Experimentally, unstrained NiSi (Pnma) has a volume of 12.15 Å³/atom (diffraction). When orthorhombic NiSi in No. 62 (biaxially strained by +1% in the (001) plane) is calculated with GFN1-xTB (tight binding) (remark: doubtful: it relaxed to a cell whose proportions differ from the given one's by over 8%), the atomic volume is 14.0 Å³/atom. We ran PBE+D3(BJ) on SnGeO4 in I-4m2 (+1.2% uniaxial strain along [001]) and found that its atomic volume is 12.7 Å³/atom. When Ga₅AlP₅As in No. 8 (P = 1.5 GPa) is calculated with MACE-MPA-0 (machine-learned potential), the atomic volume is 20.8 Å³/atom. As measured, PbSnO3 (Fd-3m) has a volume of 15.39 Å³/atom (diffraction). We ran PBEsol on cubic perovskite PbSnO₃ and found that its atomic volume is 13.5 Å³/atom. We ran SevenNet-l3i5 (machine-learned potential) on TaMo₂N₃ in No. 164 and found that its atomic volume is 10.7 Å³/atom. When CdHgSSe in P3m1 is calculated with PBE, the atomic volume is 28.3 Å³/atom. When Ba₃HfSn₂O₉ in No. 65 is calculated with PBE, the atomic volume is 14.7 Å³/atom. We ran SevenNet-l3i5+D3(BJ) (machine-learned potential) on Sr₂SiCO₆ in No. 155 and found that its atomic volume is 15.4 Å³/atom.